With DFT-HSE06, we obtain for tetragonal Cr₂NbTa₃ [P4/mmm, #123] a volume per atom of 15.8 A^3/atom. Calculations on monoclinic InAlSc₂O₆ [P2₁/c, #14] with DFT-PBEsol yield a volume per atom of 10.5 A^3/atom. Calculations on rhombohedral In₄SiGe₃O₁₄ [R3̄m, #166] with MACE-MPA-0 (machine-learned potential) yield a volume per atom of 10.7 A^3/atom. With DFT-PBEsol, we obtain for Sn2PbSi [C2/m] a volume per atom of 31.9 A^3/atom. Experiment gives unstrained SiO2 (P3221) a volume of 13.03 Å³/atom (diffraction). Calculations on β-cristobalite SiO2 [I-42d] (+1.5% biaxial strain in the (100) plane) with OFR2 yield a volume per atom of 15.1 A^3/atom. Calculations on rhombohedral Mo₂TiSi₂C₅ [R3m, #160] (-1% biaxial strain in the (0001) plane) with DFT-PBEsol yield a volume per atom of 11.5 A^3/atom. Calculations on rhombohedral Ga₅NP₄ [R3m, #160] with rev-vdW-DF2 yield a volume per atom of 19.0 A^3/atom. With rev-vdW-DF2, we obtain for CuAg [P4/nmm] a volume per atom of 14.5 A^3/atom. Calculations on YTa2Si2C [P4/mmm] with SevenNet-l3i5 (machine-learned potential) yield a volume per atom of 17.0 A^3/atom. Calculations on monoclinic InSbTe₂ [C2/m, #12] with DFT (LDA) yield a volume per atom of 30.2 A^3/atom. With DFT (LDA), we obtain for monoclinic Sc₂S₃ [C2/c, #15] a volume per atom of 19.8 A^3/atom. With DFT-PBEsol, we obtain for orthorhombic NiCuAg₈ [Cmmm, #65] a volume per atom of 15.5 A^3/atom. Calculations on hexagonal GaZr₄C₂S [P6̄m2, #187] with SevenNet-0 (machine-learned potential) yield a volume per atom of 16.6 A^3/atom. With rVV10, we obtain for Hf3ZrTi2N6 [P-6m2] a volume per atom of 11.4 A^3/atom. With PET-OMAD-S (machine-learned potential), we obtain for Mg4STe3 [Cm] (+2% biaxial strain in the (001) plane) a volume per atom of 30.7 A^3/atom. With vdW-DF3-opt2, we obtain for ZrTiSe2Te2 [P2/m] a volume per atom of 25.8 A^3/atom. With PBEsol+D3(BJ), we obtain for orthorhombic MgCs₂ICl₃ [Immm, #71] a volume per atom of 33.4 A^3/atom. With TM, we obtain for Au2MgSiO4 [C2/m] a volume per atom of 11.3 A^3/atom. Experiment gives TiS (R-3m) a volume of 14.86 Å³/atom (diffraction). With MS1, we obtain for tetragonal TiS [I4₁md, #109] a volume per atom of 14.9 A^3/atom. Calculations on hexagonal Al₃CoRu₂Ti₃ [P6̄2m, #189] with r2SCAN+rVV10 yield a volume per atom of 14.4 A^3/atom. Calculations on Ge7S2SeTe4 [R3m] with DFT (LDA) yield a volume per atom of 23.1 A^3/atom. With r2SCAN-L, we obtain for SrAl2Te4 [I422] (-0.75% biaxial strain in the (001) plane) a volume per atom of 33.1 A^3/atom. Calculations on orthorhombic AuV₅ [Cmmm, #65] with PET-MAD-S 1.6 (machine-learned potential) yield a volume per atom of 13.9 A^3/atom. In experiments on GaTe (C2/m), the volume is 29.94 Å³/atom (diffraction). With rVV10, we obtain for rock-salt GaTe [Fm-3m] a volume per atom of 27.1 A^3/atom. With DFT (LDA), we obtain for trigonal MoSeTe [P3̄m1, #164] a volume per atom of 21.5 A^3/atom. With r2SCAN+D3(BJ), we obtain for monoclinic ZrSe₂Br₂ [C2/m, #12] (-2.4% biaxial strain in the (001) plane) a volume per atom of 26.6 A^3/atom. Calculations on orthorhombic TlKSeS [Ima2, #46] with DFT (LDA) yield a volume per atom of 25.6 A^3/atom. Calculations on monoclinic TlKRb₂I₄ [P2/m, #10] with DFT-r2SCAN yield a volume per atom of 47.4 A^3/atom. Calculations on Pd2Si3 [P63/mmc] (-1.2% uniaxial strain along [0001]) with DFT (LDA) yield a volume per atom of 15.2 A^3/atom. With rev-vdW-DF2, we obtain for tetragonal Al₂Ru [I4/mmm, #139] a volume per atom of 13.9 A^3/atom. With PET-OMAD-S (machine-learned potential), we obtain for CaZn2O3 [P31m] a volume per atom of 13.4 A^3/atom. When LiKTe (P4/nmm) is measured, the volume is 30.12 Å³/atom (diffraction). Calculations on hexagonal LiKTe [P6̄m2, #187] with DFT-r2SCAN yield a volume per atom of 31.9 A^3/atom.